Q: What does SG4 give for Ga (P-1)?
A: The volume per atom is 17.8 Å^3/atom.
Experiment gives Ga (Cmcm) a volume of 18.68 Å³/atom (257 K, diffraction).

Q: What does PET-MAD-S 1.6+D3(BJ) (machine-learned potential) give for MgZnCd2STe3 (No. 6)?
A: The volume per atom is 29.8 Å^3/atom.

Q: What does HSE06 give for Zr3Co4Ge4 (No. 71)?
A: The volume per atom is 14.6 Å^3/atom.

Task: estimate the r²SCAN+SOC result for Zr6WPt (No. 139) (at 3 GPa).
Answer: volume per atom 20.2 Å^3/atom

Q: What does MACE-MPA-0 (machine-learned potential) give for Cs2PbI4 (No. 12)?
A: The volume per atom is 50.9 Å^3/atom.

Q: What does r²SCAN+D4 give for BaCaOS (No. 186)?
A: The volume per atom is 25.7 Å^3/atom.

Task: estimate the PBEsol result for CdAlBiTe (No. 8).
Answer: volume per atom 33.0 Å^3/atom

Q: What does PBEsol give for Y3Sc2AlN6 (No. 65)?
A: The volume per atom is 12.6 Å^3/atom.

Task: estimate the PBEsol result for alpha-cristobalite SiO2 (No. 92).
Answer: volume per atom 14.9 Å^3/atom
As measured, it has a volume of 14.36 Å³/atom (301 K, diffraction).

Q: What does r²SCAN give for AlB3As4 (No. 160) (at 20 GPa)?
A: The volume per atom is 13.8 Å^3/atom.

Q: What does PBEsol give for BaSr2Sb2 (No. 164)?
A: The volume per atom is 39.0 Å^3/atom.

Q: What does PET-MAD-S 1.6 (machine-learned potential) give for palmierite-type Sr3V2O8 (-3% biaxial strain in the (10-10) plane)?
A: The volume per atom is 13.6 Å^3/atom.
Experimentally, unstrained Sr3V2O8 (R-3m) has a volume of 14.10 Å³/atom (diffraction).

Q: What does HSE06 give for InGa2B2As5 (No. 160)?
A: The volume per atom is 20.1 Å^3/atom.

Task: estimate the PBEsol result for cubic double perovskite Sr2AlNbO6.
Answer: volume per atom 11.7 Å^3/atom

Q: What does HSE06 give for Ga2SeSTe (No. 9)?
A: The volume per atom is 27.9 Å^3/atom.

Q: What does EAM (force field) give for Ti2TaCu6 (No. 191)?
A: The volume per atom is 13.9 Å^3/atom.

Q: What does HSE06 give for TaV7W2Cr2 (No. 107)?
A: The volume per atom is 13.6 Å^3/atom.

Q: What does HSE06+D3(BJ) give for TiSn3SSe7 (No. 156)?
A: The volume per atom is 23.3 Å^3/atom.

Q: What does MS-PBEl give for Ta2V3Re (R-3m)?
A: The volume per atom is 15.2 Å^3/atom.

Task: estimate the PBEsol result for PbTiO3 (No. 12).
Answer: volume per atom 13.6 Å^3/atom
In experiments on PbTiO3 (P4mm), the volume is 12.67 Å³/atom (158 K, diffraction).

Q: What does r²SCAN give for Na4TlI5 (No. 71)?
A: The volume per atom is 36.1 Å^3/atom.

Task: estimate the SevenNet-0 (machine-learned potential) result for Ba2LaRuO6 (No. 148) (remark: not the ground state).
Answer: volume per atom 16.1 Å^3/atom
Experiment gives Ba2LaRuO6 (P-1) a volume of 15.59 Å³/atom (diffraction).

Task: estimate the r²SCAN result for NbVF6 (No. 139) (-0.5% uniaxial strain along [110]).
Answer: volume per atom 16.2 Å^3/atom

Q: What does rVV10 give for TiS2Br2 (C2/m)?
A: The volume per atom is 24.4 Å^3/atom.